First-principles data

compound & symmetry & system & observed & functional & remark & result \\
\hline
BaLa2SnO6 & R3 & +1.5% uniaxial strain along [0001] & - & r2SCAN & - & lowest zone-center optical phonon frequency (negative if imaginary) 78.43 1/cm; one-third of the trace of the high-frequency dielectric tensor 4.001; zero-frequency electronic refractive index (directional average) 2.000; signed birefringence (n$_ε$ − n$_ω$) -0.064 \\
ordered Ga$_{0.5}$In$_{0.5}$S$_{0.5}$Se$_{0.5}$ & #160 & - & - & r2SCAN & doubtful: the cell's symmetry or starting geometry may have kept it from a lower structure & lowest zone-center optical phonon frequency (negative if imaginary) -39.98 1/cm \\
HfZrTiN3 & P3m1 & - & - & PBEsol & - & lowest zone-center optical phonon frequency (negative if imaginary) 130.2 1/cm; phonon-induced electrical resistivity parallel to the basal plane at 300 K 17.35 μΩ cm; c-axis resistivity due to electron-phonon scattering at 300 K 16.61 μΩ cm; electron-phonon coupling strength λ 0.694; electronic mean free path at T = 300 K 4.848 nm \\
Rb$_4$AuBr$_3$ & #65 & - & - & PBEsol & - & lowest zone-center optical phonon frequency (negative if imaginary) 26.37 1/cm; one-third of the trace of the high-frequency dielectric tensor 2.862; zero-frequency electronic refractive index (directional average) 1.692 \\
fluorite cerium dioxide & - & strained +4.5% in shear between [001] and [110] & unstrained CeO2 (Fm-3m): refractive index = 2.4; unstrained CeO2 (fluorite, Fm-3m): electronic permittivity = 5.31 & PBEsol & - & lowest zone-center optical phonon frequency (negative if imaginary) 269.5 1/cm; one-third of the trace of the high-frequency dielectric tensor 7.781; zero-frequency electronic refractive index (directional average) 2.789 \\
scandium oxyorthosilicate & #141 & - & Sc2SiO5 (C2/c): thermal conductivity = 2.41 W/(m K) (polycrystal, 295 K, hot disk); Sc2SiO5 (monoclinic C2/c): thermal conductivity = 7.5 W/(m K) (single crystal, 303 K, undoped) & PET-MAD-S 1.6 (machine-learned potential) & - & lowest zone-center optical phonon frequency (negative if imaginary) 116.9 1/cm; average lattice thermal conductivity at 300 K 9.558 W/(m K); lattice thermal conductivity perpendicular to the c axis at 300 K 11.47 W/(m K); phonon thermal conductivity along the c-axis at 300 K 5.726 W/(m K); Tr(κ$_L$)/3 at 300 K with zero isotopic mass variance 9.568 W/(m K) \\
ScZrRuRh & F-43m & - & - & PBEsol & - & lowest zone-center optical phonon frequency (negative if imaginary) 170.0 1/cm \\
FrCuS & Cmcm & - & - & PET-MAD-S 1.6+D3(BJ) (machine-learned potential) & - & lowest zone-center optical phonon frequency (negative if imaginary) 21.45 1/cm \\
CaCd2Ga2N4 & Cm & - & - & PET-OMat-S (machine-learned potential) & - & lowest zone-center optical phonon frequency (negative if imaginary) 67.47 1/cm \\
CaHfO3 & C2/m & - & - & PBEsol & - & lowest zone-center optical phonon frequency (negative if imaginary) 111.7 1/cm; one-third of the trace of the high-frequency dielectric tensor 3.950; zero-frequency electronic refractive index (directional average) 1.987 \\
Ba$_2$ZnO$_3$ & #62 & keeping the Sr$_2$ZnO$_3$ lattice & - & rigid-ion Morse (force field) & - & lowest zone-center optical phonon frequency (negative if imaginary) 39.22 1/cm \\
CrB-type scandium monosilicide & - & uniaxially strained by -3% along [010] & - & PBEsol & - & lowest zone-center optical phonon frequency (negative if imaginary) 196.7 1/cm \\
ordered In$_{0.5}$Al$_{0.5}$P$_{0.5}$Sb$_{0.5}$ & #25 & keeping the InGaPSb lattice & - & HSE06 & - & lowest zone-center optical phonon frequency (negative if imaginary) 37.85 1/cm \\
α-Ti & P63/mmc & -1% uniaxial strain along [11-20] & - & MACE-MPA-0 (machine-learned potential) & - & lowest zone-center optical phonon frequency (negative if imaginary) 109.9 1/cm \\
ordered In$_{0.4}$Ga$_{0.4}$Al$_{0.2}$P & #44 & - & - & GFN1-xTB (tight binding) & - & lowest zone-center optical phonon frequency (negative if imaginary) 54.53 1/cm \\
HfAuAg & #107 & - & - & PET-OMat-S (machine-learned potential) & - & lowest zone-center optical phonon frequency (negative if imaginary) 99.76 1/cm \\